compound & symmetry & case & method & volume [Å³ per atom] & observed \\
\hline
Mn$_{6}$Co$_{5}$Ge & Cmmm & - & DFT (r2SCAN) & 12.1 & - \\
Hf$_{15}$Ti$_{16}$FeAl$_{16}$ & P-3m1 & - & DFT (r2SCAN) & 17.9 & - \\
Hf3ZrO & R-3 & - & DFT (r2SCAN) & 18.5 & - \\
Fe3Zn2 & I4/mmm & - & DFT (r2SCAN) & 12.6 & - \\
La2MgGa6 & P-3m1 & - & DFT (r2SCAN) & 21.2 & - \\
PdGe$_{2}$Si$_{21}$O$_{48}$ & C2 & - & DFT (r2SCAN) & 12.9 & - \\
BGO (bismuth orthogermanate) & - & - & r²SCAN+rVV10 & 15.1 & volume = 15.34 Å³/atom (diffraction) \\
Fe8Al3 & R-3m & - & DFT (PBEsol) & 11.5 & - \\
Li2Sc2B2TeO10 & P21/c & - & DFT (r2SCAN) & 10.3 & - \\
CuInSnS$_{4}$ & I-4 & - & DFT (r2SCAN) & 23.8 & - \\
Y5Sb4Se & Immm & - & r²SCAN+rVV10 & 28.4 & - \\
Ag$_{20}$Au$_{15}$Sn & Pmm2 & - & DFT (r2SCAN) & 17.5 & - \\
Rh$_{31}$Sb & Pm-3m & - & DFT (r2SCAN) & 13.9 & - \\
Hf$_{2}$AuAl$_{3}$ & P6$_{3}$/mmc & NSP calculation & DFT (r2SCAN) & 17.2 & - \\
zirconium tungstate & C2/c & - & hybrid DFT (HSE06) & 13.1 & ZrW2O8 (P213): volume = 17.44 Å³/atom (diffraction) \\
InAsTe3 & R3m & - & r²SCAN+rVV10 & 32.6 & - \\